Calculated properties

Formula; Space group; Case; Method; Remark; Result; measured
Cd2Zn3S2Te3; R3m; at 1.5 GPa; N12; -; calculated minimum direct energy gap 0.272 eV; -
Ta4Nb2C3; P3m1; -; PET-OMAD-S (machine-learned potential); -; ΔH_f -0.62 eV per atom; -
WAlO4; C2/m; -0.5% biaxial strain in the (010) plane; r²SCAN; -; calculated minimum direct energy gap 1.460 eV; -
BiSb3S4F4; Pm; -; rVV10; -; cell volume per atom 19.3 Å3/atom; -
Rb2SnBr6; I4/m; -; HSE06; -; calculated minimum direct energy gap 2.502 eV; -
Sc3N; P6_3/mcm; -; HSE12; -; density of states N(E) averaged over approximately E_F ± 0.2 eV 0.781 states/eV per atom; -
Mg5ZnO6; P-3m1; at 10 GPa; PBEsol+D3; -; calculated minimum direct energy gap 3.985 eV; -
wurtzite CdSe; P63mc; -; B1WC; -; calculated minimum direct energy gap 1.455 eV; band gap 1.8 eV (295 K)
B3N2As; I-4m2; -2.4% uniaxial strain along [001]; PBEsol; -; "strain energy 6.810 meV per atom; stress along the uniaxial loading direction (positive for tension) -10.92 GPa"; -
InN; F-43m; +1.6% biaxial strain in the (001) plane; GFN1-xTB (tight binding); -; cell volume per atom 17.7 Å3/atom; unstrained InN (P63mc): volume 15.39 Å³/atom (diffraction)
CsAuMgTe2; Cmme; -; PBEsol; doubtful; hole effective mass (harmonic mean over directions) 0.601 m0; -
TaTiMo10; C2/m; -; r2SCAN+SOC; -; ΔH_f -0.11 eV per atom; -